GaBN2 [P-4m2] was studied in GW (G0W0@LDA), where its theoretical band gap E_g equals 4.57 eV.
Within PBE+D3(BJ), hexagonal ordered WS0.5Se1.5 [P-6m2, No. 187] (ordering with P-6m2 symmetry, 15% of pairs unlike) is found to have a theoretical band gap E_g of 0.63 eV.
orthorhombic ordered Mg0.5Zn0.5Se0.25Te0.75 [Fmm2, No. 42] (uniaxial strain ∥ [100]: -0.5%) was studied in DFT (PBEsol), where its theoretical band gap E_g equals 1.44 eV.
Within AM05, rhombohedral ordered LiTa0.5Nb0.5O3 [R3, No. 146] (biaxial ε_∥ = -1.5%, (0001) plane) is found to have a theoretical band gap E_g of 4.07 eV.
Within PBE+D3(BJ), trigonal VZrO4 [P-3m1, No. 164] is found to have a theoretical band gap E_g of 0.00 eV.
YCoO2S [Pmm2] (at 4.5 GPa) was studied in rev-vdW-DF2, where its theoretical band gap E_g equals 0.00 eV.
trigonal Ni2CoGe6 [P-3m1, No. 164] was studied in TPSS, where its theoretical band gap E_g equals 0.00 eV.
Within DFT (PBE), rhombohedral InScCdO4 [R3m, No. 160] (uniaxial strain ∥ [0001]: +1.5%) is found to have a theoretical band gap E_g of 1.19 eV.
Within DFT (PBEsol), Al4SbAs3 [P-43m] (-3% uniaxial strain along [001]) is found to have a theoretical band gap E_g of 0.59 eV.
Within MS2, 3R-tungsten disulfide [R3m, No. 160] (biaxial ε_∥ = -1.2%, (0001) plane) is found to have a theoretical band gap E_g of 1.05 eV. In experiments on unstrained WS2 (3R, R3m), the optical gap is 2.07 eV.
Within GW (G0W0@PBE), trigonal ordered Mg0.5Zn0.5O [P3m1, No. 156] (biaxial ε_∥ = +1.5%, (0001) plane) is found to have a theoretical band gap E_g of 3.36 eV. Measurements on Mg0.5Zn0.5O (alloy) find a band gap of 4.5 eV (film).
monoclinic ordered Sn0.4Ge0.6Te [Cm, No. 8] ((001) plane strained biaxially by +2.4%, remaining dimensions unchanged) was studied in r2SCANh, where its theoretical band gap E_g equals 0.89 eV.
trigonal SnSi5C6 [P31m, No. 157] was studied in GW (G0W0@PBE), where its theoretical band gap E_g equals 3.20 eV.
Within PBE+D3(BJ), tetragonal ordered Ge0.5Si2.5N4 [I-4, No. 82] (uniaxial strain ∥ [110]: -1%) is found to have a theoretical band gap E_g of 3.67 eV.
Within DFT (PBEsol), orthorhombic Ti3WSi2Ge2 [Pmm2, No. 25] is found to have a theoretical band gap E_g of 0.00 eV.
A two-dimensional structure of lead chloride (PbCl2) (biaxial in-plane strain ε = +1.5%) was studied in DFT (PBEsol), where its theoretical band gap E_g equals 2.90 eV.
Within AM05, a two-dimensional structure of lithium tetraiodoaluminate (LiAlI4) (lattice fixed to that of LiFeI4) is found to have a theoretical band gap E_g of 1.61 eV.
A sheet of Bi3SbTe6 (-1.2% biaxial strain in its plane) was studied in HSE06 hybrid DFT (remark: doubtful: the step to a band edge, which was taken from another method's bands, may not hold here), where its theoretical band gap E_g equals 1.36 eV.
Within HSE06@PBE, trigonal ordered Hf0.5Zr0.5S0.75Se1.25 [P3m1, No. 156] (biaxial ε_∥ = +1%, (0001) plane) is found to have a theoretical band gap E_g of 1.12 eV.
trigonal ordered SnS1.5Se0.5 [P3m1, No. 156] (biaxial ε_∥ = -3.6%, (0001) plane) was studied in revPBE+D3(BJ), where its theoretical band gap E_g equals 0.34 eV.
cubic copper(I) bromide (CuBr) [Pa-3, No. 205] (pressure: 2 GPa) was studied in HSE06 hybrid DFT, where its theoretical band gap E_g equals 1.82 eV. In the lab, CuBr (zincblende, F-43m) at ambient pressure shows a band gap of 2.98 eV.
Within rev-vdW-DF2, tetragonal ordered BaZr0.5Ti0.5O3 [P4/mmm, No. 123] (biaxial ε_∥ = +3%, (110) plane) is found to have a theoretical band gap E_g of 1.92 eV. Measurements on unstrained BaZr0.5Ti0.5O3 (alloy, Pm-3m) find a band gap of 3.3 eV (diffuse reflectance).
rhombohedral indium monotelluride (InTe) [R3m, No. 160] (pressure: 1.5 GPa) was studied in vdW-DF-cx, where its theoretical band gap E_g equals 0.21 eV. In experiments on InTe (tetragonal TlSe-type, I4/mcm) at ambient pressure, the band gap is 0.4 eV (77 K, scanning tunnelling spectroscopy).
Within HSE06@PBE, monoclinic ordered MoS0.5SeTe0.5 [Pm, No. 6] (uniaxial strain ∥ [010]: -1%) is found to have a theoretical band gap E_g of 1.10 eV.